Computed values

1. In4BSb5 (Cm): PET-OMat-S (machine-learned potential) (remark: without LO-TO splitting) highest optical phonon frequency at Γ 508 cm^-1
2. Cs3K3O2Br2 (Fmmm): PBE formation energy from the elements -1.32 eV per atom
3. Hf2N5Nb2Zr (Immm), +1.5% (001) biaxial strain: PBEsol (remark: doubtful: the k-mesh, or the interpolation on it, may be too coarse) DOS within ~0.2 eV of E_F 0.461 states/eV per atom
4. BiO6Sr2Ta (Pmm2): HSE06@PBE theoretical E_g (direct) 3.336 eV
5. AlGaN4Sc2 (Imm2), +0.5% [010] uniaxial strain: PBEsol unit cell dimension a 4.356 Å, unit-cell parameter b 4.392 Å, lattice parameter c 17.07 Å, D_calc 4.934 g/cc, mean distance to the closest neighbouring atom 2.080 Å, min. Sc–1NN distance 2.089 Å
6. CdNi3O4 (Pm-3m): HSE06 maximum local spin moment 1.756 μB
7. Mo3S5Se3Sn (P3m1), -2% [11-20] uniaxial strain: GFN1-xTB (tight binding) (remark: doubtful: it relaxed to a cell whose proportions differ from the given one's by over 8%) cell volume per atom 18.0 Å³/atom
8. IMoP (P-6m2): r2SCAN+rVV10 magnetic moment 0.38 μB/atom
9. ZrTe2 (P-3m1), -0.75% biaxial strain in the (0001) plane: PBE+D3(BJ) strain perpendicular to the (0001) plane 0.387 %
10. cubic perovskite caesium calcium fluoride: PBEsol theoretical electronic band gap 7.06 eV
11. HfPtS4 (P3m1): r2SCAN+D3(BJ) D_calc 6.661 g/cc, mean distance to the closest neighbouring atom 2.459 Å, unit cell dimension a 3.575 Å, lattice parameter c 11.30 Å, average distance from the Pt site to its 6 nearest neighbors 2.394 Å
12. ScAl2InO6 (R3): PBEsol cell volume per atom 10.0 Å³/atom
13. Ga8SnGeO16 (P-1), -3% biaxial strain in the (010) plane: r2SCAN total energy per atom referenced to zero strain 20.34 meV/atom, average of the two in-plane principal stresses (tension taken as positive) -9.589 GPa
14. AlGaN3Y (Cm), uniaxial strain ∥ [001]: +1.5%, transverse dimensions constant: HSE06@PBE theoretical E_g (direct) 3.989 eV
15. CuMg2 (Fddd), +1% [010] uniaxial strain: PBEsol cell volume per atom 17.7 Å³/atom; vs measured: unstrained CuMg2 (Fddd): volume = 18.22 Å³/atom (diffraction)
16. HfTi2VSe8 (P2): rSCAN (remark: doubtful: it includes the strain energy of another functional's geometry) formation energy from the elements -1.02 eV per atom
17. In3As2Sb (I-4m2): LDA formation energy from the elements -0.16 eV per atom
18. cubic rubidium tribromoplumbate (Pm-3m): PBEsol cell volume per atom 40.5 Å³/atom
19. GeN4Si2 (Cc), +0.5% (010) biaxial strain: PET-OMAD-S (machine-learned potential) cell volume per atom 10.2 Å³/atom
20. OTa6 (C2/m): MACE-MPA-0 (machine-learned potential) cell volume per atom 16.7 Å³/atom
21. As2Ga5In2Sb5 (Cm), (100) in-plane biaxial strain of +1%, no out-of-plane cell relaxation: PBEsol total energy per atom referenced to zero strain 1.955 meV/atom, average of the two in-plane principal stresses (tension taken as positive) 1.181 GPa
22. MnP-type nickel monosilicide (Pnma), -3% (001) biaxial strain: PBE cell volume per atom 11.9 Å³/atom; vs measured: unstrained NiSi (Pnma): volume = 12.15 Å³/atom (diffraction)
23. body-centered cubic metallic silver: LDA DOS within ~0.2 eV of E_F 0.270 states/eV per atom, mean magnitude of the group velocity on the Fermi surface 13.96 10⁵ m/s
24. beta-indium(II) selenide, (0001) in-plane biaxial strain of +1.5%, no out-of-plane cell relaxation: PBE+D3(BJ) lowest ω_opt(Γ) (< 0 if imaginary) 16.48 cm^-1
25. P4TlY3Zn (P-43m): r2SCAN hole eff. mass (directional harmonic avg.) 0.805 mₑ, Voigt–Reuss–Hill shear modulus 8.95 GPa, VRH Young's modulus 25.07 GPa, C11 63.27 GPa, C12 31.69 GPa
26. GeTeZn3 (Pmmm): LDA (remark: doubtful) lattice parameter c 5.188 Å
27. GaAl3As4 (Cm), Cm order with 42% unlike pairs: HSE06 theoretical electronic band gap 2.11 eV; vs measured: Ga0.25Al0.75As (alloy, F-43m): band gap = 2.0 eV (300 K, indirect, Schottky barrier photoresponse)
28. Ag3Cl2F (I4/mmm): PBEsol (remark: without LO-TO splitting) highest optical phonon frequency at Γ 283 cm^-1
29. TiO2 (P42/nmc): GW (G₀W₀@LDA) theoretical E_g (direct) 3.957 eV; vs measured: TiO2 (anatase, I41/amd): smallest direct gap = 3.5 eV
30. MnOsCoNi5 (Pmm2): r2SCAN theoretical electronic band gap 0.00 eV
31. Tl3PBr6 (Fm-3m), on the lattice of Cs3PBr6: PBE theoretical electronic band gap 1.44 eV
32. BaBrCu2P (I4mm): PET-OMAD-S (machine-learned potential) lowest ω_opt(Γ) (< 0 if imaginary) 35.26 cm^-1